triclinic Ag16Al15BiSe24Te8 (P1) was studied in HSEsol, where its atomic volume equals 25.6 Å³/atom. Within r²SCAN+rVV10, tetragonal Au2BaZn2 (I4/mmm) is found to have an atomic volume of 22.4 Å³/atom. SrHfZr2N4 (R3m) was studied in r²SCAN, where its atomic volume equals 13.1 Å³/atom. Within HSE, monoclinic BaMoO8P2 (C2/m) is found to have an atomic volume of 14.3 Å³/atom. Experiment gives it a volume of 14.06 Å³/atom (diffraction). Within r²SCAN, WRu3 (P63/mmc) is found to have an atomic volume of 14.1 Å³/atom. Within r²SCAN+rVV10, hexagonal Co3Ta4 (P6/mmm) is found to have an atomic volume of 14.4 Å³/atom. Within r²SCAN, YGaO3 (R-3) is found to have an atomic volume of 11.9 Å³/atom. orthorhombic GeSc3Se2 (Immm) was studied in r²SCAN, where its atomic volume equals 20.6 Å³/atom.